Calculations on a two-dimensional structure of rhombohedral LaYGeI₂ (R3m, #160) (1 ML) with r2SCAN yield a calculated Eg^dir of 0.701 eV.
With PBEsol, we obtain for a neutral Cu vacancy in CuCrS2 (R3m) (28-atom cell) an avg. 1NN radial relaxation around the defect (+ outward, − inward) of 0.004 Å and a maximum atomic displacement in the host lattice of 0.089 Å.
With PBE, we obtain for a (11-20)-oriented trigonal Au₃AgIn surface (P3m1, #156) (9.2 Å thick) a surface energy γ of 0.6 J/m².
Calculations on Ge5Si3 (P3m1) with LDA yield a calculated gap between the highest occupied and lowest unoccupied levels of 0.187 eV.
Calculations on the neutral point defect V(C) (site 1 of 4) in monoclinic Ti₄Mo₄C₅ (Cm, #8) (26-atom supercell, elemental reference states) with vdW-DF2 (remark: doubtful: it includes the strain energy of another functional's geometry) yield a formation energy E_f of 1.5 eV.
With SevenNet-0 (machine-learned potential), we obtain for rhombohedral ScAlO₃ (scandium orthoaluminate) (R3c, #161) a VRH shear modulus G of 94.51 GPa, an E_Hill of 242.1 GPa, a single-crystal elastic constant C11 of 352.6 GPa, a single-crystal elastic constant C12 of 160.8 GPa, a single-crystal elastic constant C13 of 106.5 GPa and a single-crystal elastic constant C33 of 247.5 GPa. As measured, ScAlO3 (perovskite, Pnma) has a shear modulus of 140 GPa (isotropic aggregate).
With PBE+D3, we obtain for a (001)-oriented orthorhombic strontium tin oxide surface (Pnma, #62) (11.6 Å thick) an IP of 6.0 eV. Experiment gives SrSnO3 (Pnma) an ionisation energy of 8.024 eV (film, 11 nm, in situ UPS).
Calculations on rutile magnesium difluoride (P4₂/mnm, #136) (biaxially strained by +1.5% in the (001) plane) with PBE0@PBE yield a calculated largest gap near EF of 9.788 eV and a calculated gap between the highest occupied and lowest unoccupied levels of 9.788 eV. Experiment gives unstrained MgF2 (P42/mnm) a band gap of 12.2 eV.
With PBEsol, we obtain for tetragonal Sr₂TiNbO₆ (I4/m, #87) a heat of formation of -3.1 eV per atom.
Calculations on quartz-type germanium(IV) oxide with LDA yield an average volume per atom of 12 Å³/atom. In experiments on it, the volume is 13.53 Å³/atom (diffraction).
Calculations on rhombohedral TiRuV₂O₆ (R3, #146) with LDA (remark: doubtful: it includes the strain energy of another functional's geometry) yield a mixing energy relative to TiVO₃ and RuVO₃ in the R3c structure of 29.45 meV atom⁻¹.
With PET-OMat-S (machine-learned potential), we obtain for a (100)-oriented tetragonal CaFe₂PAs surface (I4mm, #107) (3.9 Å thick) a surface energy γ of 1.2 J/m².